Computed values

HSE06 predicts that VCoO₃ (Cmcm, orthorhombic) has a max. atomic spin moment ms of 2.639 μB. HSE06 gives Na2Al2SeS3 (P1) a highest Gamma-point phonon wavenumber of the calculated cell of 505.8 cm-1 and an alloy formation enthalpy from the C2/c parent compounds NaAlSe₂ and NaAlS₂ of 2.555 meV/atom. r2SCAN gives AgPt₂Mo (P4/mmm, tetragonal) a V/N of 16 A^3/atom. WC gives post-perovskite MgGeO₃ a V/N of 9 A^3/atom. When MgGeO3 (C2/c) is measured, the volume is 10.88 Å³/atom (293 K, diffraction).